Simulation summary

With PET-OMat-S (machine-learned potential), we obtain for the lead silicide Pb3Si in P3m1 (remark: doubtful: it relaxed to a cell whose proportions differ from the given one's by over 8%; without LO-TO splitting) a highest optical phonon frequency at Γ of 266 cm⁻¹. Calculations on shandite-type Sn2Co3S2 (+1% biaxial strain parallel to (0001)) with DFT-PBE yield an a of 5.442 Å, a c of 13.09 Å, a theoretical density of 7.098 g/cm3, an average nearest-neighbor distance ⟨dNN⟩ of 2.320 Å, a minimum first-shell distance around Sn of 2.688 Å and a first-shell Sn bond distance (max.) of 2.872 Å. As measured, unstrained Sn2Co3S2 (rhombohedral, R-3m) has a = 5.369 Å (300 K) and a density of 7.23 g/cm³ (calculated from lattice parameters). Calculations on CdZnSe2 in P3m1 with DFT (r2SCAN) yield a B0 of 57 GPa. Calculations on Ti2MnOs in Fm-3m (at 4.5 GPa) with DFT-PBE yield a volume of 14 Å3/atom. With PET-OMat-S (machine-learned potential), we obtain for CoBaSO in Cmcm (-2% biaxial strain parallel to (100)) an energy relative to the unstrained structure of 5.970 meV atom⁻¹ and an average in-plane stress (tensile positive) of -2.394 GPa. Calculations on rutile SnO2 with WC yield a volume of 13 Å3/atom. In experiments on SnO2 (P42/mnm), the volume is 11.91 Å³/atom (diffraction). With hybrid DFT (HSE06), we obtain for ordered Cd0.5Zn0.5O in P3m1 (at p = 20 GPa) a calculated bandgap of 1.5 eV. With DFT-PBEsol, we obtain for HfSiC2 in P3m1 a theoretical density of 7.387 g/cm3, an average nearest-neighbor distance ⟨dNN⟩ of 1.945 Å, an a of 3.356 Å, a c of 5.313 Å and an average Hf-site bond length (4 nearest neighbors) of 2.110 Å. With PBEsol+SOC, we obtain for a two-dimensional (2D) nanosheet of tantalum tin sulfide TaSnS4 a density of states within about 0.2 eV of the Fermi energy of 0.413 states/eV per atom. Calculations on the strontium hafnium niobium oxide Sr2HfNbO6 in P4/m with DFT-PBEsol yield a theoretical density of 6.844 g/cm3, an average nearest-neighbor distance ⟨dNN⟩ of 2.146 Å, an a of 5.671 Å, a c of 4.094 Å and an average Nb-site bond length (6 nearest neighbors) of 2.028 Å. Calculations on the scandium indium gallium oxide Sc2InGaO6 in R3 (uniaxial [0001] strain of -1%) with DFT-PBEsol yield a calculated bandgap of 3.3 eV. With DFT (r2SCAN), we obtain for the cobalt iron oxide CoFe2O4 in Fd-3m (-3% biaxial strain parallel to (001)) a magnetization M of 1.9 μ_B/atom. Experimentally, unstrained CoFe2O4 (inverse spinel, Fd-3m) has a saturation moment per atom of 0.514 μB.